Calculated properties

MACE-MPA-0 (machine-learned potential) predicts that hexagonal Ti3Pt2CoAl3 [No. 189] has a formation energy of -0.79 eV per atom.

PBEsol+DMFT gives tetragonal NbN (niobium mononitride) [No. 109] a largest lasting moment of a d shell in the paramagnet of 0.000 μB and a largest instantaneous moment of a d shell of 1.572 μB.

DFT (PBEsol) predicts that Co2Al2Si [P-3m1] (+2% uniaxial strain along [0001], other dimensions held) has a density of states within about 0.2 eV of the Fermi level of 0.616 states/eV per atom, an energy relative to the unstrained cell of 4.560 meV/atom and a uniaxial stress, positive in tension of 5.661 GPa.

r2SCAN+rVV10 gives rhombohedral Ta4Cr [No. 166] (on the lattice of V4Cr) a density of states within about 0.2 eV of the Fermi level of 0.748 states/eV per atom.

r2SCAN+rVV10 gives trigonal Pt3MoSe2Te6 [No. 156] a lowest optical phonon at the zone centre (negative if imaginary) of 14.63 cm⁻¹.

HSE06 hybrid DFT predicts that tetragonal AgScSnO4 [No. 82] has a formation energy of -1.81 eV per atom.

DFT-LDA gives orthorhombic Li2PbS3 [No. 44] an electron effective mass of 0.33 electron masses.

HSE06+D3 gives SbF3 [Cmcm] a density of 5.049 g/cm³, a mean distance to the nearest neighbour of 2.080 Å, a lattice constant a of 3.567 Å, a lattice constant b of 8.582 Å, a lattice constant c of 7.681 Å and a mean distance from the Sb site to its 9 nearest neighbours of 2.483 Å. Experiment gives SbF3 (orthorhombic, Ama2) a density of 4.379 g/cm³ (294 K).

r2SCAN meta-GGA predicts that BaAg2Si2 [I4/mmm] has a density of states within about 0.2 eV of the Fermi level of 0.351 states/eV per atom.

DFT (PBEsol) gives Sc2RuFe [P4/mmm] a bulk modulus of 106 GPa.

r2SCAN meta-GGA gives trigonal InAlMo2O8 [No. 164] (+1% biaxial strain in the (0001) plane, other dimensions held) a lowest optical phonon at the zone centre (negative if imaginary) of 28.12 cm⁻¹, a mean electronic relative permittivity of 3.442, a long-wavelength refractive index (mean over directions) of 1.855 and a birefringence (extraordinary less ordinary index) of -0.090.

DFT (PBEsol) predicts that rhombohedral SrGeS2 [No. 166] has an electron effective mass of 0.27 electron masses.

DFT (PBEsol) predicts that orthorhombic ThSF2 [No. 59] has a formation energy of -3.36 eV per atom.

DFT (PBEsol) gives CaO (calcia) (-0.8% uniaxial strain along [110]) (remark: without LO-TO splitting) a highest zone-center phonon of 284 cm⁻¹. In experiments on unstrained CaO (Fm-3m), the highest zone-centre phonon is 295 cm⁻¹ (infrared dielectric response).

MACE-MPA-0 (machine-learned potential) gives CoRh3Fe2Ga2 [Fmmm] a transverse speed of sound in a polycrystal of 2.813 km/s and an elastic Debye temperature of 395.3 K.

DFT (PBEsol) predicts that AlBN2 [R3m] (at 4.5 GPa) has a volume of 8.1 Å³ per atom.